Hg2SO4 (P2/c, no. 13) by HSE06@PBE -> calculated band gap 3.04 eV
Li3AgI4 (Pmm2, no. 25) by DFT (PBEsol) -> calculated band gap 2.93 eV
Y5ZrZn6 (Immm, no. 71) by HSE06 hybrid DFT -> calculated band gap 0.00 eV
InYAl2N4 (P3m1, no. 156), (0001) in-plane biaxial strain of +1.5% by DFT (PBEsol) -> calculated band gap 1.32 eV
Sr3Sc2O6 (I4/mmm, no. 139), shear strain of +6.75% between the [100] and [001] directions by r2SCAN meta-GGA -> calculated band gap 3.02 eV
AlGaSe2Te (R3m, no. 160) by rev-vdW-DF2 -> calculated band gap 0.00 eV
MgPt2Ni (P4/mmm, no. 123), NSP calculation by HSEsol -> calculated band gap 0.00 eV
Hf2WAl2Ga (C2/m, no. 12), shear strain of +4.5% between the [001] and [010] directions by r2SCAN meta-GGA -> calculated band gap 0.00 eV
Sn2Si5C4Ge3 (R3m), at 1.5 GPa by r2SCAN+rVV10 -> calculated band gap 0.00 eV
RuAsS (P21, no. 4) by HSE06 hybrid DFT -> calculated band gap 1.81 eV [measured: RuAsS (arsenopyrite type, P21/c): optical gap = 1.2 eV (298 K, approximate, diffuse reflectance)]
HfZrIr2Co2Cd2 (P-4m2, no. 115), using the HfZrIr2Co2In2 cell parameters by r2SCAN meta-GGA -> calculated band gap 0.00 eV
In2O3 (C2/m), +3% biaxial strain in the (001) plane by BLYP+D3(BJ) -> calculated band gap 0.59 eV [measured: unstrained In2O3 (Ia-3): band gap = 2.8 eV (indirect)]
C8H12Cl4N4O2V2 (P-1) by SCAN+rVV10 -> calculated band gap 2.24 eV
CsAgAu2Se2 (C2/m, no. 12), (001) in-plane biaxial strain of +0.8% by HSE06 hybrid DFT -> calculated band gap 2.62 eV
Ni2B (I4/mcm), +4.5% shear strain between [001] and [100] by r2SCAN meta-GGA -> calculated band gap 0.00 eV [measured: unstrained Ni2B (I4/mcm): band gap = 0 eV (metallic, no gap)]
Na4SrTe2F2 (P4/mmm, no. 123), pressure: 2 GPa by r2SCAN+D4 -> calculated band gap 0.57 eV
Sr2ZrTiO6 (Fm-3m) by LDA+U -> calculated band gap 2.66 eV
β-Zn2V2O7 (C2/m), -4.5% biaxial strain in the (001) plane, other dimensions held by HSE06 hybrid DFT -> calculated band gap 3.69 eV
KIF (I4/mmm, no. 139) by WC -> calculated band gap 0.86 eV
Ca2MnI6 (P-31m, no. 162), pressure: 2 GPa by HSE06 hybrid DFT -> calculated band gap 3.88 eV
InNbS3 (P21/m, no. 11), (100) in-plane biaxial strain of -1% by r2SCAN-L -> calculated band gap 0.00 eV
CdCN2 (R-3m), -2.4% biaxial strain in the (0001) plane by ωB97X -> calculated band gap 8.39 eV
MoH3F3 (R3m, no. 160), pressure: 4 GPa by GW (G0W0@PBE) -> calculated band gap 4.64 eV
RuAl2 (Fddd, no. 70) by sX-LDA -> calculated band gap 0.20 eV [measured: band gap = 0.3 eV (polycrystal, 95% dense, Arrhenius fit of resistivity above 500 K)]